First-principles data

Formula, Space group, System, Theory, Remark, Result, expt.
Nb5Ta3P8, Amm2, "Mo_Nb (site 3 of 4), 1 out of 10", r2SCAN+SOC, -, substitution energy E_sub 0.9 eV, -
Zn4AuZr, P6/mmm, "neutral Vac_Zr, 36-atom supercell", r2SCAN meta-GGA, -, average DOS within approximately ±0.4 eV of the Fermi level 0.366 states/eV per atom, -
TlCs2Sb, Imm2, "Si_Sb, 1 out of 9", PET-OMat-S (machine-learned potential), -, substitution energy E_sub 1.9 eV, -
U2RhC2, I4/mmm, "(001) surface, 6.2 Å film", mBEEF, -, net magnetization 0.6 μB/atom, -
MgSn2O3, Pmn21, -, DD-RSH-CAM, -, median photon energy of the optical transitions 5.351 eV, -
Rh2AsBi, P21/c, "neutral Vac_As, 32-atom cell, chemical potentials of the pure elements", r2SCAN meta-GGA, -, formation enthalpy 2.5 eV, -
Rh5Ge2Si(100), Pbam, 8.1-Å-thick slab, DFT (PBEsol), -, surface energy 1.9 J m-2, -
InCu2AuS4, I-42m, -, HSE06 hybrid DFT, "doubtful: the average over energy may be far from the value at the Fermi level itself, and can even change the other way", average DOS within approximately ±0.4 eV of the Fermi level 0.480 states/eV per atom, -
Zn7HgS6Se2, P3m1, "neutral Vac_Se (site 2 of 2), 48-atom supercell", PBE0-1/3, -, theoretical widest band gap in the vicinity of the Fermi level 3.240 eV; theoretical gap between the highest occupied and lowest unoccupied levels 3.240 eV, -
AgIr2Mg6, P-3m1, "Al_Mg (next to 4 Ir and 10 Mg), 1 out of 24", r2SCAN+SOC, doubtful: it includes the strain energy of another functional's geometry, substitution energy E_sub -0.3 eV, -
Al4Ni2NbTa(010), Cm, 7.5-Å-thick slab, BEEF-vdW, doubtful: it includes the strain energy of another functional's geometry, surface energy 2.0 J m-2, -
Rb2CrH5, P4/mmm, "Cd substituting for Cr, 1 in 4", PBEsol+DMFT, not the ground state, largest screened d-shell local moment in the paramagnetic phase 3.353 μB; highest instantaneous on-site magnetic moment of the d electrons 3.525 μB, -
PdRh(10-10), P-3m1, 9.4-Å-thick slab, DFT-LDA, -, theoretical energy band gap 0.0 eV, -
RhCaP(001), P213, 6.1-Å-thick slab, HSE06 hybrid DFT, -, average DOS within approximately ±0.2 eV of the Fermi level 0.470 states/eV per atom, -
Fe2BaP2O8, R-3, -, vdW-DF-cx, doubtful, theoretical widest band gap in the vicinity of the Fermi level 0.350 eV, optical gap 1.5 eV (optical spectroscopy)
Ru2IrSi3, P4/mmm, "neutral Ir vacancy, 24-atom cell", DFT (PBEsol), -, average DOS within approximately ±0.4 eV of the Fermi level 0.261 states/eV per atom, -
MoTaSi, -, "slab cut parallel to the (010) plane, film thickness ca. 12 Å, Miller indices {100} in the underlying tetragonal lattice, V substitution at the outermost Ta positions", r2SCAN meta-GGA, -, net magnetization 0.2 μB/atom, -
PdPtSi, P4/nmm, -, r2SCAN meta-GGA, -, average DOS within approximately ±0.4 eV of the Fermi level 0.204 states/eV per atom, -
Rh5Co8Ni3, P3m1, "Fe substituting for Co (site 4 of 8), 4.17% Fe", r2SCAN meta-GGA, -, lattice constant a 2.585 Å; unit cell dimension c 32.86 Å; mean distance between the dopant and its 12 nearest neighbours 2.560 Å; change in average atomic volume 0.245 %, -
BiAsS3(010), Pnma, 7.5-Å-thick slab, r2SCAN meta-GGA, -, ionisation energy 5.5 eV, -
Cu2CaGeSe4(100), I-42m, 12.2-Å-thick slab, DFT-LDA, -, ionisation energy 4.9 eV, -
InGaSb2, Pmn21, "(010) surface, 18.0 Å film", HSEsol, -, ionisation energy 4.8 eV, -
Y3Si2, P4/mbm, "La substituting for Y (4-fold site), 1 in 18", DFT (PBEsol), -, lattice constant a 7.468 Å; unit cell dimension c 4.145 Å; mean distance between the dopant and its 4 nearest neighbours 3.068 Å; change in average atomic volume 0.656 %, -
PdYMg, P-62m, "Ag_Mg, 1 out of 9", r2SCAN meta-GGA, -, lattice constant a 7.450 Å; unit cell dimension c 4.030 Å; mean distance between the dopant and its 12 nearest neighbours 3.107 Å; change in average atomic volume -0.678 %, -
In2Ga5P4As3, Cm, -, HLE16, -, theoretical widest band gap in the vicinity of the Fermi level 1.014 eV; theoretical gap between the highest occupied and lowest unoccupied levels 1.014 eV, -
ScZrZn2, P4/mmm, "neutral Zn-on-Zr antisite, 32-atom cell", r2SCAN+SOC, -, average DOS within approximately ±0.4 eV of the Fermi level 0.695 states/eV per atom, -
Pd2Au6Al, C2/m, "(100) surface, 14.1 Å film", r2SCAN meta-GGA, -, average DOS within approximately ±0.2 eV of the Fermi level 0.325 states/eV per atom, -
Al4Ir3Ru3Ti2, Imm2, "Rh_Ir (next to 6 Al, 4 Ir, 2 Ru and 2 Ti), 1 out of 6", optB88-vdW, -, average DOS within approximately ±0.4 eV of the Fermi level 0.271 states/eV per atom, -
AlRuMnTi(110), F-43m, 8.4-Å-thick slab, DFT (PBEsol), -, workfunction 4.6 eV, -
Ag4Sr4Te3SBr4, I4mm, -, HSE06 hybrid DFT, -, volume per atom 28 Å³/atom, -
Zn2Ni2SrBaGe4, C222, -, DFT (PBEsol), -, average DOS within approximately ±0.4 eV of the Fermi level 0.499 states/eV per atom; GH 34.30 GPa; polycrystalline Young's modulus (Hill) 89.38 GPa; highest Γ-point phonon frequency of the simulation cell 231.7 cm^-1; ΔE_mix vs. I-4m2 SrNiZnGe2 and I-4m2 BaNiZnGe2 5.369 meV/atom; isotropic Poisson ratio (VRH) 0.303, -
NiPdLaSb2, P4/nmm, "neutral Sb_Pd, 30-atom supercell", HISS, -, average DOS within approximately ±0.4 eV of the Fermi level 0.307 states/eV per atom, -